Computed values

PtPdSi4 [P4/mmm], at 5 GPa | DFT-PBEsol (remark: without LO-TO splitting) | highest phonon wavenumber at q = 0 (without LO–TO splitting): 402 1/cm
YNbO4 [I41/amd] | MACE-MPA-0 (machine-learned potential) (remark: without LO-TO splitting) | highest phonon wavenumber at q = 0 (without LO–TO splitting): 873 1/cm [lab value: YNbO4 (M fergusonite (monoclinic), C2/c): highest zone-centre phonon 815 cm⁻¹ (powder, Raman-active modes only, Raman spectroscopy)]
A15 Ta3Au, -0.5% (001) biaxial strain | DFT-PBEsol (remark: without LO-TO splitting) | highest phonon wavenumber at q = 0 (without LO–TO splitting): 207 1/cm
Ba2Sr3Pd [Immm, No. 71], (001) in-plane biaxial strain of -2.4%, no out-of-plane cell relaxation | DFT-r2SCAN (remark: without LO-TO splitting) | highest phonon wavenumber at q = 0 (without LO–TO splitting): 153 1/cm
WAl5 [R32], +3.6% uniaxial strain along [1-100] | DFT-HSE06 (remark: without LO-TO splitting) | highest phonon wavenumber at q = 0 (without LO–TO splitting): 410 1/cm
Cd6TiO8 [Fm-3m, No. 225] | r2SCAN+D3(BJ) (remark: without LO-TO splitting) | highest phonon wavenumber at q = 0 (without LO–TO splitting): 584 1/cm
BaGa3Si [I4mm, No. 107] | DFT-PBEsol (remark: without LO-TO splitting) | highest phonon wavenumber at q = 0 (without LO–TO splitting): 305 1/cm
Zr3Co4Ge4 [Immm], -0.8% biaxial strain in the (001) plane | PET-OMat-S (machine-learned potential) (remark: without LO-TO splitting) | highest phonon wavenumber at q = 0 (without LO–TO splitting): 304 1/cm
B4NP2As [R3m] | PET-OMat-S (machine-learned potential) (remark: without LO-TO splitting) | highest phonon wavenumber at q = 0 (without LO–TO splitting): 953 1/cm
Sr6SnPbNF [F-43m, No. 216] | DFT-PBEsol (remark: without LO-TO splitting) | highest phonon wavenumber at q = 0 (without LO–TO splitting): 374 1/cm
CuGa2AsS2 [I-4m2, No. 119] | DFT-PBEsol (remark: without LO-TO splitting) | highest phonon wavenumber at q = 0 (without LO–TO splitting): 344 1/cm
Li4TeSeS4 [C2/m, No. 12] | DFT-r2SCAN (remark: without LO-TO splitting) | highest phonon wavenumber at q = 0 (without LO–TO splitting): 349 1/cm
ScSbSe [I4/mmm, No. 139], cell parameters taken from ScAsSe | DFT-PBEsol (remark: without LO-TO splitting) | highest phonon wavenumber at q = 0 (without LO–TO splitting): 255 1/cm
Cd2Zn3Se5 [I-4m2, No. 119] | DFT-PBEsol (remark: without LO-TO splitting) | highest phonon wavenumber at q = 0 (without LO–TO splitting): 227 1/cm
K2HfCl2I4 [C2/m, No. 12] | DFT-PBEsol (remark: without LO-TO splitting) | highest phonon wavenumber at q = 0 (without LO–TO splitting): 292 1/cm
galena (PbS) [Fm-3m, No. 225], uniaxially strained by +3% along [110], zero transverse strain | rVV10 (remark: without LO-TO splitting) | highest phonon wavenumber at q = 0 (without LO–TO splitting): 57 1/cm [lab value: unstrained PbS (Fm-3m): highest zone-centre phonon 65.04 cm⁻¹ (300 K, zone-centre TO phonon)]
CaRe2O8 [P-3m1] | r2SCAN+D3(BJ) (remark: doubtful; without LO-TO splitting) | highest phonon wavenumber at q = 0 (without LO–TO splitting): 1036 1/cm
TiTa2V3C3 [P3m1, No. 156] | PET-OMat-S (machine-learned potential) (remark: without LO-TO splitting) | highest phonon wavenumber at q = 0 (without LO–TO splitting): 637 1/cm
Al5P4As [I-4m2, No. 119], at 2 GPa | DFT-PBEsol (remark: without LO-TO splitting) | highest phonon wavenumber at q = 0 (without LO–TO splitting): 477 1/cm
Cu2InGaSe2O2 [Fmm2, No. 42] | SevenNet-l3i5 (machine-learned potential) (remark: without LO-TO splitting) | highest phonon wavenumber at q = 0 (without LO–TO splitting): 435 1/cm
Mg4IrCu [I422, No. 97], at 5 GPa | PET-OMAD-S (machine-learned potential) (remark: without LO-TO splitting) | highest phonon wavenumber at q = 0 (without LO–TO splitting): 326 1/cm
AgCu5Sn2 [Amm2, No. 38] | DFT-PBEsol (remark: without LO-TO splitting) | highest phonon wavenumber at q = 0 (without LO–TO splitting): 214 1/cm
Cs2CaI4 [I4/mmm, No. 139] | DFT-PBEsol (remark: without LO-TO splitting) | highest phonon wavenumber at q = 0 (without LO–TO splitting): 194 1/cm
Sn3Si6C [Imm2, No. 44], +2% (001) biaxial strain | DFT-PBEsol (remark: without LO-TO splitting) | highest phonon wavenumber at q = 0 (without LO–TO splitting): 467 1/cm
TiNiGe [Pnma, No. 62], +1% [010] uniaxial strain | DFT-PBEsol (remark: without LO-TO splitting) | highest phonon wavenumber at q = 0 (without LO–TO splitting): 315 1/cm
RbNaCdF6 [P312, No. 149] | DFT-PBEsol (remark: doubtful: a missing or small moment may come from starting with too little spin, or none; without LO-TO splitting) | highest phonon wavenumber at q = 0 (without LO–TO splitting): 446 1/cm
SnAs2Te4 [R-3m] | rVV10 (remark: without LO-TO splitting) | highest phonon wavenumber at q = 0 (without LO–TO splitting): 172 1/cm
cubic perovskite KTaO3, uniaxially strained by +2.4% along [001], zero transverse strain | DFT-r2SCAN (remark: without LO-TO splitting) | highest phonon wavenumber at q = 0 (without LO–TO splitting): 520 1/cm [lab value: unstrained KTaO3 (cubic perovskite, Pm-3m): highest zone-centre phonon 838 cm⁻¹ (232 K, infrared reflectance)]
LiRuBr4 [I-4, No. 82] | DFT-PBEsol (remark: doubtful: a missing or small moment may come from starting with too little spin, or none; without LO-TO splitting) | highest phonon wavenumber at q = 0 (without LO–TO splitting): 305 1/cm
InAl2NP2 [Imm2, No. 44], at 4 GPa | DFT-r2SCAN (remark: without LO-TO splitting) | highest phonon wavenumber at q = 0 (without LO–TO splitting): 752 1/cm
CaCu4P2 [R-3m], -0.5% biaxial strain in the (0001) plane | DFT-HSE06 (remark: without LO-TO splitting) | highest phonon wavenumber at q = 0 (without LO–TO splitting): 284 1/cm
KBiSTe [R3m, No. 160] | DFT (LDA) (remark: without LO-TO splitting) | highest phonon wavenumber at q = 0 (without LO–TO splitting): 211 1/cm